DFT results

Task: estimate the r2SCAN+U+rVV10 result for W2HI2Br3 [Ama2, No. 40].
Answer: maximum local moment m_max 1.03 Bohr magnetons, net magnetization 0.00 T and energy by which FM order is favored over the best competing order -418 meV per magnetic atom

Q: What does DFT (r2SCAN) give for Mn3FeH [P4/mmm, No. 123]?
A: The maximum local moment m_max is 3.71 Bohr magnetons, the net magnetization is 1.24 T and the magnitude of the spin polarisation P at the Fermi energy is 21 %.

Task: estimate the DFT (r2SCAN) result for CeCoAl [Pnma].
Answer: mass per unit volume 6.85 g cm⁻³, energy above the convex hull of competing phases 32 meV per atom, cohesive energy 4.53 eV atom⁻¹ and density of states at the Fermi level 0.36 per eV per atom

Q: What does hybrid DFT (HSE06) give for TlAg3S2 [P-3m1]?
A: The computed lowest direct bandgap is 2.44 eV, the mass per unit volume is 5.79 g cm⁻³ and the energy above the convex hull of competing phases is 37 meV per atom.

Q: What does r2SCAN+rVV10 give for PbSn3O8 [Pmn2_1, No. 31]?
A: The computed bandgap is 0.7 eV.

Q: What does hybrid DFT (HSE06) give for ordered Cs0.5Rb0.5Au [Fm-3m, No. 225]?
A: The computed bandgap is 0.8 eV.

Q: What does DFT (r2SCAN) give for Tl2S (thallium(I) sulfide) [P-3m1, No. 164]?
A: The enthalpy of formation is -0.4 eV atom⁻¹.
In experiments on Tl2S (R-3), the formation enthalpy is -97.1 kJ/mol (298 K).

Task: estimate the r2SCAN+rVV10 result for Sc2BC2 [I4/mmm, No. 139].
Answer: mass per unit volume 3.52 g cm⁻³, energy above the convex hull of competing phases -23 meV per atom, cohesive energy 6.75 eV atom⁻¹ and density of states at the Fermi level 0.34 per eV per atom

Q: What does r2SCAN+D4 give for NH4Se2Br3 [P-1, No. 2]?
A: The V/N is 21 A^3/atom.

Q: What does r2SCAN+U give for Na2NiMn4Cl13 [C2/m, No. 12]?
A: The enthalpy of formation is -1.5 eV atom⁻¹.

Q: What does DFT-PBEsol give for EuZnSi [P6_3/mmc, No. 194]?
A: The ΔE(f → empty bands) in the Hubbard-I limit is 0.2 eV.

Q: What does DFT-PBE give for LiHSe [R-3]?
A: The computed bandgap is 3.2 eV.

Q: What does r2SCAN+D4 give for AuTeBr8 [P-1, No. 2]?
A: The V/N is 34 A^3/atom.
As measured, it has a volume of 33.77 Å³/atom (diffraction).

Q: What does hybrid DFT (HSE06) give for Na9Sm6NbO16 [P2/m] (remark: 4f levels left out)?
A: The computed bandgap is 5.3 eV.

Task: estimate the DFT (r2SCAN) result for VRh3Ge2 [Pmn2_1, No. 31].
Answer: bulk modulus B_0 181 GPa

Q: What does r2SCANh give for BaZr(BO3)2 (barium zirconium borate) [R-3, No. 148]?
A: The magnetic moment per atom is 0.0 μB/atom.